Computed values

When Cd$_6$SSe$_2$Te$_3$ (Pm, No. 6) is calculated with PET-OMAD-S (machine-learned potential), the average volume per atom is 30.4 Å^3/atom.
We ran HSE06 on MnW$_5$ (Cmmm, No. 65) (remark: doubtful) and found that its average volume per atom is 15.5 Å^3/atom.
We ran r²SCAN+D3(BJ)-ATM on C$_6$H$_6$Cl$_2$N$_2$O (P$\bar{1}$, No. 2) and found that its average volume per atom is 11.2 Å^3/atom.
We ran optPBE-vdW on Ag$_2$GeHgOSTe$_2$ (P1, No. 1) and found that its average volume per atom is 25.1 Å^3/atom.
We ran PBEsol on MnCo5Tl6 (Cmmm) and found that its average volume per atom is 16.2 Å^3/atom.
When Cu$_5$S$_7$Sn$_2$ (C2, No. 5) ((100) in-plane biaxial strain of -1.2%) is calculated with CHGNet 0.3.0 (machine-learned potential), the average volume per atom is 19.8 Å^3/atom. Experiment gives unstrained Cu5S7Sn2 (C2) a volume of 19.59 Å³/atom (293 K, diffraction).
When GaSSbZn (R3m, No. 160) is calculated with PBEsol, the average volume per atom is 24.1 Å^3/atom.
When GeSnTe$_2$ (R$\bar{3}$m, No. 166) is calculated with LDA, the average volume per atom is 28.3 Å^3/atom.